Computed values

compound & symmetry & system & observed & theory & remark & result \\
\hline
ZnIn2Se4 (zinc indium selenide) & No. 111 & - & ZnIn2Se4 (I-4): volume 26.60 Å³/atom (diffraction) & HISS & - & average volume per atom 27.1 A^3/atom \\
alpha-TiPt & - & +3% uniaxial strain along [001] & - & DFT (r2SCAN) & - & longest Ti bond length in the first coordination shell 3.020 Å; avg. transverse strain εT -0.758 % \\
In2SeBr3Cl & Fmm2 & - & - & hybrid DFT (HSE06) & - & maximum zone-centre vibrational frequency of the computational cell 220.2 cm^-1; formation energy referenced to the I4/mmm phases of In2SeCl4 and In2SeBr4 2.043 meV atom⁻¹ \\
GeS2 (germanium disulfide) & No. 122 & +2.4% biaxial strain in the (110) plane & unstrained GeS2 (I-42d): volume 22.88 Å³/atom (diffraction) & DFT-PBEsol & - & average volume per atom 24.0 A^3/atom \\
intermetallic HfRuIrGa & No. 216 & - & - & DFT (r2SCAN) & - & electronic density of states near the Fermi level (within about 0.2 eV) 0.075 states/eV per atom; polycrystalline shear modulus in the Voigt-Reuss-Hill approximation 116.8 GPa; VRH Young's modulus 300.5 GPa; C11 384.1 GPa; C12 159.2 GPa; C44 119.8 GPa \\
YCu2GeAs & No. 107 & - & - & DFT-PBEsol & - & electronic density of states near the Fermi level (within about 0.2 eV) 0.480 states/eV per atom \\
In5AsSb4 & Cm & - & - & DFT-PBEsol & - & bulk modulus K 45 GPa \\
MgCd7SSe7 & No. 156 & -0.5% biaxial strain in the (0001) plane & - & DFT (r2SCAN) & - & E_strained − E_unstrained 0.363 meV atom⁻¹; mean in-plane stress (negative in compression) -0.419 GPa \\
BaMgO2 & P3121 & - & - & DFT-PBEsol & - & theoretical lowest direct bandgap 3.365 eV \\
intermetallic YCo4Ga & No. 216 & -1% uniaxial strain along [001] & - & DFT-PBEsol & - & average volume per atom 13.2 A^3/atom \\
intermetallic MnCo2Al & No. 225 & - & - & r2SCAN+rVV10 & - & electronic density of states near the Fermi level (within about 0.2 eV) 0.554 states/eV per atom; average Fermi velocity 1.893 10⁵ m/s; spin polarisation of the electronic states near the Fermi level 34.38 %; highest spin magnetic moment among all atomic sites 2.894 μB \\
intermetallic BaCu & No. 166 & - & - & DFT (r2SCAN) & - & electron-phonon resistivity at 300 K 31.4 μΩ·cm \\
Cu2HgTiSSe3 & No. 8 & +1.5% shear strain between [001] and [010] & - & TASK & - & theoretical lowest direct bandgap 0.508 eV \\
CdTa2O6 (cadmium metatantalate) & No. 44 & on the lattice of ZnTa2O6 & - & DFT-PBEsol & - & static k value 54.5 \\
MgScGa2 & P4/mmm & - & - & r2SCAN+D3(BJ)-ATM & - & average volume per atom 17.7 A^3/atom \\
intermetallic ScAgCuIn & No. 216 & +2% biaxial strain in the (001) plane & - & DFT-PBEsol & without LO-TO splitting & highest optical phonon frequency at Γ 220 cm^-1 \\
MnSnO3 & R-3 & on the lattice of MgSnO3 & - & r2SCAN+rVV10 & - & highest spin magnetic moment among all atomic sites 4.278 μB \\
Ru2AgCu3 & Amm2 & at 3 GPa & - & AM05 & - & electronic density of states near the Fermi level (within about 0.2 eV) 1.209 states/eV per atom \\
PtNiSi4 (platinum nickel silicide) & No. 166 & - & - & hybrid DFT (HSE06) & without LO-TO splitting & highest optical phonon frequency at Γ 390 cm^-1 \\
intermetallic W2Co3Al & No. 65 & -3.6% biaxial strain in the (001) plane & - & DFT (r2SCAN) & without LO-TO splitting & highest optical phonon frequency at Γ 462 cm^-1 \\
Cd2CuInS4 (cadmium copper indium sulfide) & No. 121 & - & - & DFT (LDA) & doubtful: it includes the strain energy of another functional's geometry & enthalpy of formation -0.61 eV per atom \\
Ir & I4/mmm & - & Ir (Fm-3m): volume 14.15 Å³/atom (diffraction) & PET-OMAD-S (machine-learned potential) & - & average volume per atom 14.5 A^3/atom \\
CsLuS2O8 & No. 164 & - & - & DFT (r2SCAN) & doubtful & reciprocal of the direction-averaged inverse hole effective mass 4.863 m_0 \\
Fr2NaScBr2Cl4 & No. 139 & - & - & hybrid DFT (HSE06) & - & theoretical band gap 5.02 eV \\